DFT results

Calculations on P$_{\mathrm{Si}}$ (next to 2 C) in Si$_{3}$C (No. 115) (1 of 24 replaced) with GGA-PBE yield a unit cell dimension a of 3.448 Å, a lattice constant c of 4.988 Å, an average distance from the dopant site to its 2 nearest neighbors of 1.953 Å and an atomic volume change ΔΩ/Ω$_{0}$ of -0.328 %. Calculations on Zn$_{\mathrm{Cu}}$ (site 2 of 2) in Cu$_{2}$PbO$_{2}$ (No. 15) (Zn doping level: 12.5%) with GGA-PBE yield a unit cell dimension a of 8.330 Å, a lattice parameter b of 8.399 Å, a lattice constant c of 6.087 Å, an average distance from the dopant site to its 2 nearest neighbors of 1.934 Å and an atomic volume change ΔΩ/Ω$_{0}$ of 0.771 %. With GGA-PBEsol, we obtain for As substituting for Si in MnP-type NiSi (Pnma) (25% As) a unit cell dimension a of 5.126 Å, a lattice parameter b of 3.406 Å, a lattice constant c of 5.630 Å, an average distance from the dopant site to its 8 nearest neighbors of 2.477 Å and an atomic volume change ΔΩ/Ω$_{0}$ of 4.045 %. With GGA-PBE, we obtain for NbWSi4 (Cmmm) a unit cell dimension a of 4.603 Å, a lattice parameter b of 8.036 Å, a lattice constant c of 4.603 Å, a mass density of 7.590 g/cc, an average nearest-neighbor distance of 2.662 Å and a minimum interatomic distance of 2.661 Å. Calculations on a thin film exposing the (100) face of TiSi (titanium monosilicide) (ca. 10 Å thick) with GGA-PBE yield a unit cell dimension a of 3.650 Å, a lattice parameter b of 5.011 Å, an average nearest-neighbor distance of 2.464 Å and a separation of the outermost nuclei along the surface normal of 8.146 Å. Calculations on substitutional vanadium on the molybdenum site in WMoO$_{6}$ (No. 85) (1 of 4 replaced) with GGA-PBEsol yield a unit cell dimension a of 5.260 Å, a lattice constant c of 7.921 Å, an average distance from the dopant site to its 5 nearest neighbors of 1.825 Å and an atomic volume change ΔΩ/Ω$_{0}$ of 1.643 %. Calculations on N$_{\mathrm{O}}$ in Na$_{3}$SbO$_{3}$ (No. 217) (1 of 12 replaced) with GGA-PBEsol yield a unit cell dimension a of 9.552 Å, an average distance from the dopant site to its nearest neighbor of 1.960 Å and an atomic volume change ΔΩ/Ω$_{0}$ of 1.416 %. With GGA-PBEsol, we obtain for C15b Laves phase MgCu$_{4}$Sn a unit cell dimension a of 6.980 Å. Experimentally, it has a = 7.042 Å. Calculations on InScN2 (P4/mmm) with GGA-PBEsol yield a unit cell dimension a of 3.220 Å and a lattice constant c of 4.607 Å. With GGA-PBEsol, we obtain for GaAl$_{4}$As$_{5}$ (No. 44) a unit cell dimension a of 4.025 Å, a lattice parameter b of 20.10 Å, a lattice constant c of 5.680 Å, a mass density of 3.990 g/cc, an average nearest-neighbor distance of 2.461 Å and a minimum interatomic distance of 2.459 Å. With GGA-PBEsol, we obtain for PdSeS (No. 29) a unit cell dimension a of 5.753 Å, a lattice parameter b of 5.684 Å, a lattice constant c of 7.072 Å, a mass density of 6.245 g/cc, an average nearest-neighbor distance of 2.278 Å and a minimum interatomic distance of 2.246 Å. With r2SCAN meta-GGA, we obtain for Nb$_{\mathrm{Hf}}$ (site 2 of 2) in Hf$_{2}$Zr$_{3}$TaN$_{6}$ (No. 156) (Nb doping level: 16.7%) a unit cell dimension a of 3.116 Å, a lattice constant c of 16.49 Å, an average distance from the dopant site to its 6 nearest neighbors of 2.248 Å and an atomic volume change ΔΩ/Ω$_{0}$ of -0.433 %. Calculations on WSiC$_{2}$ (No. 156) (biaxially strained by -0.5% in the ordered crystal's own (0001) plane) with GGA-PBEsol yield a unit cell dimension a of 3.077 Å and a lattice constant c of 11.11 Å. Calculations on Zn$_{\mathrm{Ga}}$ in GaAl$_{3}$PAs$_{3}$ (No. 160) (1 of 4 replaced) with GGA-PBE yield a unit cell dimension a of 4.007 Å, a lattice constant c of 39.45 Å, an average distance from the dopant site to its 4 nearest neighbors of 2.433 Å and an atomic volume change ΔΩ/Ω$_{0}$ of -0.132 %. Calculations on N$_{\mathrm{C}}$ (site 4 of 5) in Hf$_{2}$Ta$_{2}$VC$_{5}$ (No. 160) (N doping level: 6.67%) with GGA-PBEsol yield a unit cell dimension a of 3.147 Å, a lattice constant c of 38.29 Å, an average distance from the dopant site to its 6 nearest neighbors of 2.269 Å and an atomic volume change ΔΩ/Ω$_{0}$ of -0.335 %. Calculations on rocksalt zirconium mononitride (No. 225) with GGA-PBE yield a unit cell dimension a of 4.594 Å, a mass density of 7.208 g/cc, an average nearest-neighbor distance of 2.297 Å and a minimum interatomic distance of 2.297 Å. Experiment gives it a = 4.585 Å (rocksalt, diffraction) and a density of 7.09 g/cm³ (cubic, 298 K). Calculations on Ni$_{\mathrm{Co}}$ (site 2 of 2) in TaWCo$_{6}$ (No. 187) (doped with 8.33% nickel and biaxially strained by +0.75% in the (0001) plane) with DFT-LDA yield a unit cell dimension a of 5.070 Å, a lattice constant c of 4.022 Å, an average distance from the dopant site to its 12 nearest neighbors of 2.508 Å and an atomic volume change ΔΩ/Ω$_{0}$ of 0.163 %. With GGA-PBE, we obtain for IrRh2 (P-3m1) a unit cell dimension a of 2.719 Å, a lattice constant c of 6.671 Å, a mass density of 15.48 g/cc, an average nearest-neighbor distance of 2.715 Å and a minimum interatomic distance of 2.715 Å. Calculations on Br$_{\mathrm{Te}}$ in Sn$_{2}$S$_{2}$SeTe (No. 156) (biaxially strained by -2% in the ordered crystal's own (0001) plane, 1 out of 4) with PBE+D3(BJ) yield a unit cell dimension a of 3.715 Å, a lattice constant c of 12.36 Å, an average distance from the dopant site to its 3 nearest neighbors of 2.928 Å and an atomic volume change ΔΩ/Ω$_{0}$ of -0.087 %. Calculations on antifluorite Rb2Te (Fm-3m) with GGA-PBEsol yield a unit cell dimension a of 8.425 Å. As measured, it has a = 8.49 Å (powder). Calculations on Ta$_{\mathrm{W}}$ (site 1 of 2) in Ti$_{3}$W$_{3}$Ir$_{2}$ (No. 25) (Ta doping level: 16.7%) with r2SCAN meta-GGA yield a unit cell dimension a of 4.958 Å, a lattice parameter b of 5.044 Å, a lattice constant c of 4.995 Å, an average distance from the dopant site to its 14 nearest neighbors of 2.919 Å and an atomic volume change ΔΩ/Ω$_{0}$ of 0.891 %. Calculations on Zn$_{\mathrm{Ga}}$ in ScInGa$_{2}$O$_{6}$ (No. 164) (1 of 6 replaced) with GGA-PBEsol yield a unit cell dimension a of 3.325 Å, a lattice constant c of 11.84 Å, an average distance from the dopant site to its 5 nearest neighbors of 1.981 Å and an atomic volume change ΔΩ/Ω$_{0}$ of 0.473 %. With r2SCAN meta-GGA, we obtain for PdIn$_{2}$ (No. 139) a unit cell dimension a of 3.681 Å, a lattice constant c of 8.774 Å, a mass density of 9.388 g/cc, an average nearest-neighbor distance of 2.869 Å and a minimum interatomic distance of 2.824 Å. With GGA-PBEsol, we obtain for NbVC (No. 11) a unit cell dimension a of 4.750 Å, a lattice parameter b of 2.993 Å, a lattice constant c of 5.194 Å, a mass density of 7.012 g/cc, an average nearest-neighbor distance of 2.075 Å and a β angle of the conventional unit cell of 91.58 °.